First-principles data

MACE-MPA-0+D3(BJ) (machine-learned potential) run on Cl2 Mn1, two-dimensional structure finished: mean in-plane Young's modulus of the sheet = 24.71 N/m
PBE+D3(BJ) run on BiPF10 [P-1] finished: lattice constant a = 5.188 Å, lattice constant b = 5.362 Å, lattice constant c = 7.370 Å, density = 3.936 g/cm³, mean distance to the nearest neighbour = 1.789 Å, shortest distance from Bi to its first shell of neighbours = 1.986 Å
rigid-ion Morse (force field) run on Ba2 O9 Sr1 Zr3 [No. 65] finished: volume = 14.6 Å³ per atom
PBEsol run on Cd1 Se1 Te1 Zn1 [No. 156] finished: volume = 28.1 Å³ per atom
PBE+U run on Ca1 Ge2 O7 V1 [No. 40] finished: magnetic moment = 0.09 μB per atom
GW (G₀W₀@LDA) run on Al1 Ga1 N2 [No. 156] finished: calculated band gap = 4.13 eV
GFN1-xTB (tight binding) run on As1 In2 P1 [No. 115], -2.4% (001) biaxial strain finished: energy relative to the unstrained cell = 6.278 meV/atom, mean in-plane stress, positive in tension = -1.563 GPa
SCAN run on Cu1 Rh1 [No. 187], +2% (0001) biaxial strain (remark: doubtful) finished: magnetic moment = 0.25 μB per atom
PBEsol run on Mg1 O2 Zn1 [No. 26], strained +1.5% in shear between [001] and [100] finished: mean distance to the nearest neighbour = 1.967 Å, shortest distance from O to its first shell of neighbours = 1.961 Å, longest distance from O to its first shell of neighbours = 1.988 Å
MACE-MPA-0 (machine-learned potential) run on Al1 O6 Sc1 Y2 [No. 8] finished: formation energy = -3.41 eV per atom
PBE run on chalcopyrite CuGaS2 [I-42d], started as Cc finished: volume = 19.2 Å³ per atom; vs expt.: volume 18.75 Å³/atom (diffraction)
RPBE run on Ti3MoSe4Te4 [P3m1] finished: density of states within about 0.4 eV of the Fermi level = 0.532 states/eV per atom
PET-OMat-S (machine-learned potential) run on Hf1 N3 Ti2 [No. 164] finished: volume = 10.4 Å³ per atom
PBE run on Al1 Co1 Ge1 Ru1 [No. 99] finished: density = 8.364 g/cm³, mean distance to the nearest neighbour = 2.538 Å, lattice constant a = 2.985 Å, lattice constant c = 5.785 Å, mean distance from the Ge site to its 14 nearest neighbours = 2.718 Å
SevenNet-l3i5 (machine-learned potential) run on Ge3 S3 Sb2 Te3 [No. 8], -0.75% (100) biaxial strain finished: volume = 28.4 Å³ per atom
SevenNet-l3i5 (machine-learned potential) run on HgZnTe2 [P3m1] (remark: without LO-TO splitting) finished: highest zone-center phonon = 149 cm⁻¹
PBEsol run on B2 C1 S1 [No. 160], +1.2% (11-20) biaxial strain finished: strain normal to the (11-20) plane = -0.343 %
PBE+rVV10L run on N2 Si1 Zn1 [No. 187], pressurized to 6 GPa finished: density of states within about 0.2 eV of the Fermi level = 0.259 states/eV per atom, mean Fermi velocity = 5.280 10⁵ m/s
PBEsol run on Al2Ga2PAs3 [R3m] finished: volume = 22.2 Å³ per atom
PBE run on In1 O6 Sc3 [No. 8] finished: formation energy = -3.12 eV per atom
LDA run on Ge4 S1 Te3 [No. 6], (010)-plane biaxial strain: +4.5%, cell clamped out of plane (remark: doubtful: the cells may differ in a second way, such as a distortion that only some of them made, so their differences needn't come from the stated change) finished: calculated smallest direct gap = 0.407 eV
rigid-ion Morse (force field) run on fluorite-type GeO₂ finished: energy relative to the rutile structure = 756.6 meV/atom
r²SCAN+D3(BJ) run on PbSiGe2 [P3m1], -1% biaxial strain in the (11-20) plane finished: density of states within about 0.2 eV of the Fermi level = 0.151 states/eV per atom
RPBE run on 2H-Au finished: density of states within about 0.2 eV of the Fermi level = 0.316 states/eV per atom, mean Fermi velocity = 12.75 10⁵ m/s
PBEsol run on Mg2CdZnO4 [P4/mmm] finished: lattice constant a = 4.399 Å, lattice constant c = 4.400 Å, density = 5.663 g/cm³, mean distance to the nearest neighbour = 2.200 Å
revPBE run on Ba3 Hf1 O9 Sn2 [No. 65] finished: calculated smallest direct gap = 2.518 eV
r2SCAN run on C1 Hf5 N5 Zr1 [No. 8] finished: calculated band gap = 0.00 eV
PW91 run on Hf2 O8 Si1 Sn1 [No. 6] finished: hole mass (harmonic mean over directions) = 1.880 m_e
HSE06 run on tetragonal SrHfO₃ [No. 140] finished: calculated band gap = 5.66 eV; vs expt.: SrHfO3 (cubic perovskite, Pm-3m): band gap 6.1 eV
PBE run on Al1 Cu2 Ga1 O4 [No. 164] finished: formation energy = -1.66 eV per atom
PBE+U run on perovskite RbMnF3 [Pm-3m] finished: largest spin moment on one atom = 4.544 μB, shear modulus (Hill average) = 33.09 GPa, Young's modulus (Hill average) = 84.72 GPa, Poisson's ratio (Hill average) = 0.280, longitudinal speed of sound in a polycrystal = 5.144 km/s, transverse speed of sound in a polycrystal = 2.843 km/s; vs expt.: shear modulus 34 GPa (cubic perovskite), Poisson's ratio 0.283 (perovskite (cubic), 295 K, Hill average from single-crystal constants, ultrasonic pulse), longitudinal speed of sound 5.115 km/s (cubic perovskite, 300 K, isotropic Hill average of measured single-crystal elastic constants, ultrasonic pulse), transverse speed of sound 2.811 km/s (perovskite (cubic), 295 K, Hill average from single-crystal constants, ultrasonic pulse)
PBE run on NaBaZrBiO6 [I-4m2] finished: lattice constant a = 5.949 Å, lattice constant c = 8.410 Å, density = 6.210 g/cm³, mean distance to the nearest neighbour = 2.270 Å